First-principles data

With r²SCAN, we obtain for In₁₆As₁₆O (Pm, monoclinic) (treated as non-magnetic) a V/N of 28.0 Å3/atom.
With r²SCAN+rVV10, we obtain for Na24Er7ScBr48 (P-1) a V/N of 28.2 Å3/atom.
With HSE, we obtain for Ag₂InBSe₄ (I4̄, tetragonal) a V/N of 23.5 Å3/atom.
With r²SCAN, we obtain for FeMo17N36 (Cm) a V/N of 9.4 Å3/atom.
Calculations on La₈Hf₁₅FeIr₁₆ (P4̄m2, tetragonal) with GGA-PBEsol yield a V/N of 21.6 Å3/atom.
Calculations on Ca₂TiWO₆ (P2₁/c, monoclinic) with r²SCAN+U yield a V/N of 11.6 Å3/atom.
With r²SCAN, we obtain for Hg5O4Cl2 (Ibam) a V/N of 19.2 Å3/atom. Experiment gives it a volume of 18.88 Å³/atom (diffraction).
With r²SCAN+U, we obtain for ZnNiAl₄O₈ (F4̄3m, cubic) a V/N of 9.4 Å3/atom.